Computed values

In experiments on MgSiN2 (Pna21), the smallest direct gap is 6.35 eV (film, optical transmittance). When MgSiN2 (R3m) ((0001) in-plane biaxial strain of +3%, no out-of-plane cell relaxation) is calculated with rSCAN, the calculated direct gap Eg,dir is 1.752 eV.
We ran HSE06@PBE on MgLaLuO4 (magnesium lanthanum lutetium oxide) (I4mm) and found that its calculated direct gap Eg,dir is 4.831 eV.
When a 2D sheet of ZrSnSSe3 (uniaxial strain of +3.6% parallel to the shortest primitive vector, no Poisson relaxation) is calculated with HSE03 (remark: doubtful: the gap is so narrow that the bands may be crossed or inverted), the calculated direct gap Eg,dir is 0.581 eV.
When cristobalite-type BPO4 (I-4) is calculated with HSE06@PBE, the calculated direct gap Eg,dir is 9.792 eV.
When PbZrO2Se (P4/mmm) (under an applied pressure of 2.5 GPa) is calculated with DFT-PBEsol, the calculated direct gap Eg,dir is 0.964 eV.
When LuSi2NbO8 (I-4m2) is calculated with SCAN, the calculated direct gap Eg,dir is 3.441 eV.
We ran mBJ on anti-Ruddlesden-Popper Sr4Sb2O (I4/mmm) and found that its calculated direct gap Eg,dir is 1.558 eV.
We ran DFT-PBEsol on Tl2SnF6 (thallium tin fluoride) (P-3m1) and found that its calculated direct gap Eg,dir is 4.060 eV.
We ran DFT (LDA) on BiVC2 (bismuth vanadium carbide) (P63mc) (biaxial ε∥ = +1.2%, (0001) plane) (remark: doubtful: the gap is so narrow that the bands may be crossed or inverted) and found that its calculated direct gap Eg,dir is 0.527 eV.
We ran HSE06@PBE on InGaAl2N4 (P-42m) and found that its calculated direct gap Eg,dir is 3.117 eV.
Experimentally, unstrained MgF2 (P42/mnm) has a band gap of 12.0 eV. We ran DFT-PBE on rutile MgF2 (P42/mnm) (+3% biaxial strain in the (001) plane) and found that its calculated direct gap Eg,dir is 6.635 eV.
When ordered Cs0.5K0.5Br (P-3m1) is calculated with HSE06+D3(BJ), the calculated direct gap Eg,dir is 5.550 eV.